Simulation summary

Crystal	Space group	Functional	Atomic volume [Å3/atom]	expt.
ScClI₂	No. 12	HSE06+D3	37.4	-
La2Ir	P-3m1	vdW-DF	35.2	-
MoCo2Pt	I-4m2	EAM (force field)	13.2	-
Ag2GeS2Se	Cmc21	PBEsol	22.7	-
PNF2	Cmc21	PBEsol+D3(BJ)	12.5	volume = 14.20 Å³/atom (diffraction)
Lu₂Y₃LaN₆	No. 5	PET-MAD-S 1.6 (machine-learned potential)	14.8	-
Ti8Pd2CoCu	C2/m	MACE-MPA-0 (machine-learned potential)	15.5	-
Nb₂Hf₂C₃	No. 12	r2SCAN	13.4	-
KNaTlPO4	I-4	SevenNet-l3i5 (machine-learned potential)	16.7	-
Au₈PdAgSr₂	No. 187	PBEsol	20.3	-
Sn₃Ag₂NiPd₆	No. 12	PBEsol	15.8	-
HfMgN₂	No. 166	PBEsol	11.0	-